PBEsol predicts that a neutral Ga-site vacancy in IrPdCuGa intermetallic in F4̄3m, #216 (cell size N_atoms = 32) has a density of states within about 0.4 eV of the Fermi energy of 0.656 states/eV per atom.

TASK predicts that CoTeBr in C2/m, #12 has a calculated electronic band gap of 0.79 eV.

HISS gives a neutral Zr-site vacancy (next to 1 Ga, 12 Mn and 3 Zr) in Zr₃Mn₈Ga intermetallic in P3m1, #156 (cell size N_atoms = 36) a density of states within about 0.4 eV of the Fermi energy of 0.409 states/eV per atom, a spin polarization near EF of -17.90 % and a largest local magnetic moment (spin contribution) of 3.684 Bohr magnetons.

PBEsol predicts that NiGe4 in P4/nbm has a unit-cell edge length a of 5.608 Å, a c of 5.208 Å, a density ρ of 7.082 g/cm³, an average nearest-neighbor distance of 2.460 Å and a closest atom–atom distance of 2.460 Å.

AM05 gives an As-for-N substitution (site 4 of 4) in Nb₄W₃C₃N₄ in P3m1, #156 (dopant: As, 25%) a density of states within about 0.4 eV of the Fermi energy of 0.280 states/eV per atom.

AM05 predicts that TaCo₂Al intermetallic in Fm3̄m, #225 has a density of states within about 0.4 eV of the Fermi energy of 0.642 states/eV per atom, a spin polarization near EF of -7.83 % and a largest local magnetic moment (spin contribution) of 0.905 Bohr magnetons. Measurements on TaCo2Al (Fm-3m) find an ordered moment of 0.75 μB (for Co).

TM predicts that As substituting for Bi in Mg3Rh3Bi in R-3m (1 in 4) has a density of states within about 0.4 eV of the Fermi energy of 0.433 states/eV per atom.

WC gives the (11-20) surface of K2AgAuTe2 in P-6m2 (7.0 Å film) a valence band maximum below the vacuum level of 4.21 eV.

r2SCAN predicts that a neutral Bi-site vacancy in Sc₃Hf₃MnBi₂ intermetallic in P6̄2m, #189 (27 atoms per supercell, pure elements as reference) (remark: doubtful: it includes the strain energy of another functional's geometry) has a formation energy E_f of 3.24 eV.

HSE06+D3(BJ) predicts that beta-As₂Te₃ has a calculated widest gap in the density of states around EF of 0.486 eV and a calculated E_gap (HOMO-LUMO) of 0.486 eV. In the lab, As2Te3 (amorphous) shows an optical gap of 0.83 eV (298 K, from (αħω)^1/2 extrapolation).

r2SCAN+rVV10+SOC gives the (112̄0) surface plane of ZrAgAl intermetallic in P6̄m2, #187 (9.0 Å thick film) a density of states within about 0.2 eV of the Fermi energy of 0.889 states/eV per atom.

PBEsol predicts that the (101) surface plane of V₅Mo₄Rh intermetallic in P4/mmm, #123 (11.9 Å thick film) has a surface energy per unit area of 3.26 J/m^2.

HSE06 predicts that a C-for-O substitution (site 3 of 4) in barium niobium oxide BaNb₇O₉ in P4/mmm, #123 (dopant: C, 11.1%) has a density of states within about 0.4 eV of the Fermi energy of 0.213 states/eV per atom.

SevenNet-0 (machine-learned potential) gives a Rh-for-Ir substitution in Ti₂CrIr intermetallic in Fm3̄m, #225 (substituted fraction x = 1/8) a ΔE_sub of 0.53 eV.

SOGGA predicts that neutral interstitial Sn in Ni₇Sn₈ intermetallic in P2/m, #10 (cell size N_atoms = 30) has a density of states within about 0.4 eV of the Fermi energy of 0.388 states/eV per atom.

PBEsol gives the (110) surface plane of tungsten manganese silicide WMn₂Si in Fm3̄m, #225 (10.1 Å thick film) a surface energy per unit area of 3.02 J/m^2.